DFT results

Within HSE06@PBE, trigonal ordered SnS$_{0.5}$Se$_{1.5}$ [P$\bar{3}$m1] (P-3m1 order with 25% unlike pairs) is found to have a computed smallest direct gap of 1.535 eV.

Within PET-MAD-S 1.6 (machine-learned potential), YInF6 [P4/mmm] (-0.75% biaxial strain in the (110) plane) is found to have a volume of 19.0 Å³ per atom.

SrAgFeO3 [P2/m] was studied in PBEsol, where its energy of formation equals -1.49 eV per atom.

rhombohedral BiO$_{6}$Sc$_{3}$ [R3] (+1.5% uniaxial strain along [0001]) was studied in PBEsol, where its mean electron mass equals 1.35 electron masses.

A 2D sheet of I$_{2}$Pb was studied in PBE, where its computed smallest direct gap equals 2.911 eV.

Within PBE+D3(BJ), monoclinic HfPtS$_{4}$ [P2/m] is found to have a shortest distance from S to its first shell of neighbours of 2.418 Å and a longest distance from S to its first shell of neighbours of 2.540 Å.

Mg4Zn4S5Se3 [R3m] was studied in PBE, where its computed band gap equals 1.86 eV.

Within PET-MAD-S 1.6 (machine-learned potential), Na4B2O5 [C2/c] (-1% biaxial strain in the (100) plane) is found to have an energy relative to the unstrained cell of 0.633 meV/atom and a mean in-plane stress, positive in tension of -0.968 GPa.

Within PET-MAD-S 1.6 (machine-learned potential), SnSi5C6 [P3m1] is found to have an elastic constant C44 of 125.7 GPa.

Within MACE-MPA-0 (machine-learned potential), orthorhombic O$_{4}$TaV [Cmc2$_{1}$] is found to have a volume of 12.5 Å³ per atom.

hexagonal ordered Si$_{0.5}$Sn$_{0.5}$ [P6$_{3}$mc] was studied in LDA, where its energy relative to the Pmma structure equals -184.6 meV/atom.

As measured, Cu2NiZn (P4/mmm) at ambient pressure has a = 3.635, c = 3.635 Å (diffraction). Within PBEsol, tetragonal Cu$_{2}$NiZn [P4/mmm] (at 3 GPa) is found to have a lattice constant a of 3.522 Å, a lattice constant c of 3.625 Å, a density of 9.274 g/cm³, a mean distance to the nearest neighbour of 2.491 Å, a shortest distance from Zn to its first shell of neighbours of 2.491 Å and a longest distance from Zn to its first shell of neighbours of 2.527 Å.

trigonal Be$_{2}$CCaS [P3m1] was studied in GW (G0W0 from LDA), where its computed band gap equals 2.24 eV.

monoclinic Cd$_{2}$Cl$_{3}$P$_{3}$Ti$_{2}$ [C2/m] was studied in LDA (remark: doubtful: it includes the strain energy of another functional's geometry), where its energy of formation equals -0.69 eV per atom.

Hg2SSe [P-4m2] (+1% uniaxial strain along [001]) was studied in PBE, where its lowest optical phonon at the zone centre (negative if imaginary) equals 21.46 cm⁻¹.

MgZnO2 [R3m] (+1.2% biaxial strain in the (0001) plane) was studied in r2SCAN, where its mean electron mass equals 0.27 electron masses.

tetragonal ordered Cd$_{0.8}$Zn$_{0.2}$Se [I$\bar{4}$m2] was studied in PBEsol+D3(BJ), where its energy of formation equals -0.48 eV per atom.

Within r2SCAN, orthorhombic MgMnO$_{4}$Pd [Imma] is found to have a largest spin moment on one atom of 4.320 μB.

Within PBEsol, scheelite-type GeHfO$_{4}$ (-1.5% biaxial strain in the (001) plane) is found to have a mean electron mass of 0.73 electron masses.

Within PBEsol, cubic In$_{2}$S$_{4}$Zn is found to have a hole mass (harmonic mean over directions) of 0.913 m_e.

When CdSnO3 (R-3) is measured, a = 5.453, c = 14.96 Å. When CdSnO3 (perovskite type, Pnma) is measured, the density is 7.615 g/cm³ (X-ray cell volume). ilmenite CdSnO3 [R-3] was studied in PBEsol, where its density equals 7.143 g/cm³, its mean distance to the nearest neighbour equals 2.090 Å, its lattice constant a equals 5.484 Å, its lattice constant c equals 14.95 Å and its mean distance from the Cd site to its 6 nearest neighbours equals 2.339 Å.

When unstrained O3SrTi (perovskite, Pm-3m) is measured, the electronic permittivity is 5.2. Within PBE, cubic O$_{3}$SrTi (+2% biaxial strain in the (001) plane) is found to have a mean electronic relative permittivity of 6.270.

tetragonal ordered InP$_{0.2}$As$_{0.8}$ [I$\bar{4}$m2] (+1.5% uniaxial strain along [110]) was studied in r2SCAN, where its volume equals 28.1 Å³ per atom.

NbWB2 [Amm2] was studied in LDA, where its energy of formation equals -0.65 eV per atom.